With r2SCAN, we obtain for the (2$\bar{1}$$\bar{1}$1) surface of ScCr$_{6}$IrTe$_{12}$ [P$\bar{3}$1m] a surface energy per unit area of 0.53 J m-2.

Calculations on FeCo4Ge [C2/m] with r2SCAN yield a spin-spiral stabilization energy relative to the most stable collinear configuration of 0.0 meV per magnetic atom, a share of the cost of twisting the spins removed by exchange frustration of 10 %, a spin-spiral turn angle between the closest neighbors that turn, measured from collinear alignment of 0.00 ° and a twist rate of the spin spiral of 0 ° per nm.

With r²SCAN+U, we obtain for Cu$_{3}$InO$_{6}$ [Cmmm] a modulus of rigidity of 74 GPa and a Young modulus of 197 GPa.

Calculations on BaB3C2N [Amm2] with r2SCAN yield a magnetization M of 0.00 Bohr magnetons per atom.

With r²SCAN+rVV10, we obtain for FeTiAsSe$_{2}$ [P2$_{1}$/m] (remark: the magnetic order is undecided) a maximum magnetic moment on an individual atom of 2.86 Bohr magnetons, a magnetization of 0.28 T and an absolute value of the spin polarization at E$_{F}$ of 42 %.

Calculations on Be(NO$_{3}$)F [R3] with r²SCAN+rVV10 yield a mean atomic volume of 15.8 A^3/atom.

Calculations on TmPtScO5 [P3m1] with r2SCAN yield a mean atomic volume of 11.9 A^3/atom.

Calculations on Mn$_{3}$OsB [P4mm] with r2SCAN yield a maximum magnetic moment on an individual atom of 2.79 Bohr magnetons, a magnetization of 0.00 T, an absolute value of the spin polarization at E$_{F}$ of 0.00 % and a ferromagnetic stabilization energy relative to the lowest competing magnetic order of -165 meV per magnetic atom.

Calculations on the (20$\bar{1}$) surface of Sr$_{4}$Y$_{4}$Mn$_{2}$Fe$_{3}$Zr$_{3}$O$_{24}$ [Cc] with r2SCAN yield a surface energy per unit area of 1.26 J m-2.

With r²SCAN+U, we obtain for Cr$_{3}$O$_{4}$ [I4$_{1}$/amd] (remark: the magnetic order is undecided) a magnetization M of 0.00 Bohr magnetons per atom.

With r2SCAN, we obtain for the (210) surface of Heusler Rh$_{2}$MnSi a WF of 4.18 eV.

Calculations on Ni$_{2}$TaSi [Imm2] with r2SCAN yield a ΔH$_{f}$ of -0.56 eV per atom.

With r2SCAN, we obtain for SrTa3Au [Pmma] a mass per unit volume of 11.57 g/cm3, a signed distance to the hull of all other phases (positive above) of 89 meV/atom, an E$_{coh}$ per atom of 6.06 eV per atom and a DOS at E$_{F}$ of 0.93 per eV per atom.

With HSE06, we obtain for TiGeO$_{4}$ [P2/c] a calculated minimum direct band gap of 4.25 eV.

With r²SCAN+rVV10, we obtain for Y2TiSe5 [Pnma] (no spin) a mass per unit volume of 5.84 g/cm3 and an E$_{coh}$ per atom of 5.20 eV per atom.

With r²SCANh, we obtain for Hg3(BH4)2Te2 [C2] a calculated band gap of 3.37 eV.

Calculations on Ti$_{3}$O$_{5}$ [C2/c] with HSE06 yield a calculated band gap of 1.92 eV. As measured, Ti3O5 (C2/m) has a band gap of 0.3 eV (single crystal, 295 K, onset of optical conductivity from polarized reflectivity).

With r2SCAN, we obtain for Sm2YCuO5 [P-6m2] a ΔH$_{f}$ of -3.18 eV per atom.

With derived from r²SCAN and from AFQMC on cohesion (with the RPA's size correction), we obtain for Li$_{4}$Ca$_{2}$MgSi$_{2}$N$_{6}$ [C2/m] an E$_{coh}$/V (AFQMC) of 0.421 eV/Å³.

With r2SCAN, we obtain for FePd2Au [I4/mmm] a maximum magnetic moment on an individual atom of 3.52 Bohr magnetons, a magnetization of 0.77 T, an absolute value of the spin polarization at E$_{F}$ of 37 % and a ferromagnetic stabilization energy relative to the lowest competing magnetic order of 100 meV per magnetic atom.

With r2SCAN, we obtain for CaB$_{4}$ [P4/mbm] a ΔH$_{f}$ of -0.47 eV per atom.

Calculations on Rh2O3(II)-type Fe$_{2}$O$_{3}$ with r2SCAN yield a maximum altermagnetic spin splitting of 0.28 eV, a mean altermagnetic band splitting of 0.048 eV and an energy by which the lowest altermagnetic ordering is favored over its best non-AM competitor of 63.2 meV per magnetic atom.

With r2SCAN, we obtain for Ag$_{3}$PdGaO$_{4}$ [P$\bar{3}$m1] a mass per unit volume of 7.87 g/cm3, a signed distance to the hull of all other phases (positive above) of 56 meV/atom, an E$_{coh}$ per atom of 3.76 eV per atom and a DOS at E$_{F}$ of 0.19 per eV per atom.

Calculations on CaMgFeTe$_{3}$ [P$\bar{1}$] with r2SCAN yield a ΔH$_{f}$ of -1.00 eV per atom.